Simulation summary

Nb3Te2 [I4/mmm], sheet, 1 layer / r2SCAN+rVV10 (remark: doubtful: it includes the strain energy of another functional's geometry) / ΔHf -0.34 eV atom⁻¹
Ca2Bi2TeSe3Br2 [Cm, no. 8] / PET-OMat-S+D3(BJ) (machine-learned potential) / ΔHf -1.21 eV atom⁻¹
Zr4Ta2C5 [C2/m] / BEEF-vdW / density of states within about 0.4 eV of the Fermi energy 0.297 states/eV per atom
CaMg5Ag2 [Immm] / r2SCAN+D3(BJ)-ATM / cell volume per atom 22.5 A^3/atom
tetragonal SrRuO3 [I4/mcm, no. 140] / DFT (PBEsol) / density of states within about 0.4 eV of the Fermi energy 0.581 states/eV per atom / electron spin polarization in an energy window around EF -15.87 % / maximum local spin moment 0.929 μB [observed: SrRuO3 (Pnma): ordered moment 1.4 μB (for Ru, at a low temperature, by neutron diffraction, on a powder)]
TiNb3Ga2, (010) film, about 13 Å thick (on the ordered crystal's own axes), with In for the outermost Ga / DFT (r2SCAN) / workfunction 4.49 eV
Y3Au2Ga [P4/mmm, no. 123] / hybrid DFT (HSE06) / bulk modulus B 80 GPa
Pb4Bi2IBr [P2/m, no. 10] / DFT (r2SCAN) / cell volume per atom 36.4 A^3/atom